Simulation summary

[r2SCAN] cubic Pd2B in Pa-3: volume = 12.3 Å³/atom; vs measured: Pd2B (Pnnm): volume 12.47 Å³/atom (diffraction)
[r2SCAN] Sc3B4Sb in P-6m2: volume = 13.0 Å³/atom
[PBE0] orthorhombic AlTaO4 in Cmmm: volume = 10.3 Å³/atom; vs measured: AlTaO4 (C2/m): volume 11.73 Å³/atom (diffraction)
[r2SCAN+rVV10] K2Sc4S5 in P-3m1: volume = 22.3 Å³/atom
[r2SCAN+U] monoclinic LiFe2InGa2O8 in P2/m: volume = 11.4 Å³/atom
[r2SCAN] triclinic Na14Cd3Sb4O20 in P1: volume = 12.2 Å³/atom
[r2SCAN] CoGe2 in I4/mcm: volume = 13.7 Å³/atom
[r2SCAN+rVV10] hexagonal Mg2InPSe2 in P63mc: volume = 26.0 Å³/atom
[r2SCAN+rVV10] LiGdHg22Cd8S32 in P1: volume = 25.4 Å³/atom
[r2SCAN] NbIrSn in F-43m, no spin: volume = 19.9 Å³/atom
[PBEsol] tetragonal VPt8 in I4/mmm: volume = 14.7 Å³/atom
[r2SCAN] trigonal Ta5Au4C3 in P-3m1: volume = 14.7 Å³/atom
[r2SCAN] Hf2Ta6N9 in Amm2: volume = 12.3 Å³/atom
[HSE06] monoclinic LuPaZrO6 in C2/c: volume = 12.1 Å³/atom
[r2SCAN+rVV10] rock-salt YAs: volume = 24.4 Å³/atom; vs measured: volume 24.21 Å³/atom (diffraction)
[r2SCAN] trigonal CuCo2IrTe6 in P-31m: volume = 22.0 Å³/atom